Simulation summary

HSE06 run on MgGa2SeSTe2 [P1] finished: calculated direct band gap = 2.387 eV
PET-OMat-S (machine-learned potential) run on Pb3Sn3S4Se2 [P3m1] finished: mean atomic volume = 27.0 Å3/atom
DD-r²SCANH run on Bi2Se2IBr [Pm], +2.4% uniaxial strain along [001], other dimensions held finished: calculated direct band gap = 2.567 eV
PET-OMAD-S (machine-learned potential) run on NiCu3Ag2 [P-3m1], +2% uniaxial strain along [0001], other dimensions held finished: E(ε) − E(0) = 3.595 meV/atom, uniaxial stress σ (positive in tension) = 4.298 GPa
PBEsol run on Ti3Pt3Ge2C [I-4m2] (remark: without LO-TO splitting) finished: maximum zone-center phonon frequency (no LO-TO splitting) = 333 cm⁻¹
SCAN run on vacancy-ordered double perovskite Rb2PdCl6 finished: calculated electronic band gap = 1.48 eV
HSE06 run on CdAlSbSe [R3m], -3.6% biaxial strain in the (0001) plane, other dimensions held finished: calculated direct band gap = 1.274 eV
r2SCAN run on Ta2MoPt [Fm-3m] finished: lowest Γ-point phonon frequency excluding acoustic modes (imaginary reported as negative) = 113.9 cm⁻¹
HSE06 run on Mg3Sb2O8 [R-3m] finished: ΔE_f = -1.98 eV/atom
LDA run on In2Ga3As4Sb [R3m], +2% biaxial strain in the (0001) plane, other dimensions held finished: calculated electronic band gap = 0.00 eV
PBEsol run on TlIn4Cl2Br3 [C2/m] (remark: doubtful) finished: static relative permittivity = 28.4
HISS run on Li3PS4 [I-42m] finished: mean atomic volume = 19.3 Å3/atom
MS2 run on HgSiAsH [P3m1], on the lattice of HgSiPH finished: calculated electronic band gap = 0.83 eV
PBEsol run on BeCuAgSnTe4 [I-4] finished: Debye temperature from elastic wave velocities = 207.5 K
PBEsol run on AlBP2 [R3m], at 2 GPa finished: mean atomic volume = 15.6 Å3/atom
PBEsol+SOC run on RuPtNiAl3 [P4mm] finished: density of states within about 0.4 eV of the Fermi energy = 0.325 states/eV per atom
HSE06 run on MgHg2S3 [Cc] finished: mean atomic volume = 24.8 Å3/atom
optPBE-vdW run on LiTiRuSb [F-43m] finished: calculated direct band gap = 1.443 eV
HLE16 run on GaSnO3 [P-31m] finished: reciprocal of the direction-averaged inverse hole effective mass = 0.833 m_0
r²SCAN+SOC run on Ba2SrSc [P4mm] finished: lowest Γ-point phonon frequency excluding acoustic modes (imaginary reported as negative) = 41.69 cm⁻¹
PET-MAD-S 1.6+D3(BJ) (machine-learned potential) run on HfS2 [Pa-3] finished: mean atomic volume = 20.3 Å3/atom
r2SCAN run on D022 VPd3 [I4/mmm], +2% biaxial strain in the (001) plane finished: lattice constant a = 3.933 Å, c = 7.621 Å, theoretical density = 10.43 g/cc, average distance from each atom to its closest neighbor = 2.738 Å, smallest first-neighbour distance of vanadium = 2.738 Å, longest V–neighbour distance in the first coordination sphere = 2.781 Å [expt.: unstrained VPd3 (I4/mmm): a = 3.847, c = 7.753 Å (diffraction)]
rVV10 run on CoAsO4 [C2/m] (remark: without LO-TO splitting) finished: maximum zone-center phonon frequency (no LO-TO splitting) = 628 cm⁻¹
r2SCAN run on ScIn2AlN4 [I-4] (remark: doubtful) finished: reciprocal of the direction-averaged inverse hole effective mass = 3.714 m_0
PBEsol run on Ti3MoRu2 [Cmmm] (remark: without LO-TO splitting) finished: maximum zone-center phonon frequency (no LO-TO splitting) = 287 cm⁻¹
HSE06 run on YBi3O4Se2 [Amm2], +1% biaxial strain in the (001) plane finished: calculated electronic band gap = 2.01 eV
vdW-DF3-opt2 run on HfMoGa [I4mm] finished: mean atomic volume = 17.1 Å3/atom
HSE06 run on YTi3 [Cmcm] (remark: doubtful: it includes the strain energy of another functional's geometry) finished: ΔE_f = 0.26 eV/atom
r2SCAN run on Y6Cd2AlIn3 [I4mm] finished: ΔE_f = -0.53 eV/atom
PBEsol run on In2HfN3 [P-3m1] finished: mean atomic volume = 12.5 Å3/atom
PBEsol run on CoNi5 [P-6m2] finished: net magnetic moment μ = 0.82 μB per atom
r2SCAN run on LiLa2CuO2S2 [P-4m2], -1.6% biaxial strain in the (100) plane finished: calculated direct band gap = 2.356 eV